First-principles data

[r2SCAN+rVV10] monoclinic NbTe3 (P21/m), (100) face: surface energy = 0.11 J/m²
[DFT (r2SCAN)] PtIn8(PF6)7F6 (P1): volume = 15.0 Å³ per atom
[DFT (r2SCAN)] tetragonal ZrCuGa2 (P4/mmm): energy of formation = -0.47 eV per atom
[r2SCANh] rhombohedral Sc16W15N48S (R3): net moment = 0.00 μB per atom
[hybrid DFT (HSE06)] monoclinic terbium tantalate (P2/c) (remark: 4f levels left out): theoretical least direct gap = 6.13 eV [experiment: TbTaO4 (C2/c): band gap 4.0 eV (optical transmittance)]
[DFT (r2SCAN)] NaCl-type scandium monosulfide: volume = 17.7 Å³ per atom [experiment: volume 17.23 Å³/atom (diffraction)]
[DFT (r2SCAN)] RbAl2Ge2 (I4/mmm): volume = 25.6 Å³ per atom
[r2SCAN+rVV10] triclinic Pb2Te5 (P1): shear modulus = 13 GPa, Young's modulus = 33 GPa
[DFT (r2SCAN)] orthorhombic Hf3SnN (Cmcm), (131) face: work function = 3.89 eV
[r2SCAN, against HSE06's band edges] orthorhombic Bi24V2O41 (P222), substitutional cadmium on the bismuth site: defect's donor level, below the conduction-band bottom = 2.18 eV, defect's acceptor level, above the valence-band top = 0.62 eV, defect's deepest level, from the nearer band edge = 0.62 eV
[DFT (r2SCAN)] triclinic InGa3O6 (P-1): Debye mean of the sound speeds = 3.74 km/s, highest sound speed in any direction = 7.44 km/s, lowest sound speed in any direction = 2.73 km/s, acoustic impedance of a polycrystal = 39.8 MRayl, least lattice thermal conductivity at 300 K by Cahill's model = 1.20 W/(m K)
[r2SCAN+rVV10] orthorhombic Ba3Bi2O (Cmcm): net moment = 0.00 μB per atom
[r2SCAN+rVV10] rhombohedral Li4SrP2 (R-3m): net moment = 0.00 μB per atom
[HSE06+D3] orthorhombic Cd(NO3)(OH)·H2O (Pbca): net moment = 0.00 μB per atom
[the study of adsorption in BEEF-vdW (on RPBE's structures)] Ta2AlC MAX phase (P63/mmc), (0001) face: spread of the adsorption energy of H over BEEF-vdW's ensemble = 0.08 eV
[DFT (r2SCAN)] Ho5Os2Te2 (Cmcm): volume = 27.6 Å³ per atom